| crystal | symmetry | case | theory | remark | result | measured |
|---|---|---|---|---|---|---|
| TiNb₄S₈ | P6₃/mmc | - | r2SCAN | - | volume 18.3 Å³ per atom | - |
| BaAg₂SiS₄ | I222 | - | r²SCAN+rVV10 | - | bulk modulus K 52 GPa | - |
| LiMgAg₃ (100) | P2₁/m | - | r2SCAN | - | surface energy per unit area 0.93 J m-2 | - |
| Ta₂Ni₃Ge (10-13) | P6₃/mmc | - | r2SCAN | - | surface energy per unit area 2.52 J m-2 | - |
| Pr2NdSi2 | P4/mbm | (100) surface | r2SCAN | - | surface energy per unit area 1.05 J m-2 | - |
| Ca₅Ti₂N₆ | C2/c | - | r2SCAN | - | bulk modulus K 83 GPa | - |
| NaSmO₂ | R-3m | - | r2SCAN | 4f moments left out | net magnetization 0.00 μB per atom | - |
| sylvite (muriate of potash) | - | (210)-oriented surface | r2SCAN | - | surface energy per unit area 0.24 J m-2 | KCl (Fm-3m): mean surface energy 0.11 J/m² (298 K) |
| orthorhombic potassium sulfocyanate | - | - | r2SCAN | - | net magnetization 0.00 μB per atom | - |
| Hf₂InGa₂ (211) | P4/mbm | - | r2SCAN | - | work function 4.38 eV | - |
| Tl₂Se₅ | C2/m | - | r²SCAN+rVV10 | - | volumetric mass density 6.89 g/cc; energy above the lowest-energy combination of other phases 16 meV atom⁻¹; cohesive energy per atom 2.78 eV/atom | - |
| B2 YCd | Pm-3m | - | r2SCAN | - | volume 26.1 Å³ per atom | volume 25.72 Å³/atom (diffraction) |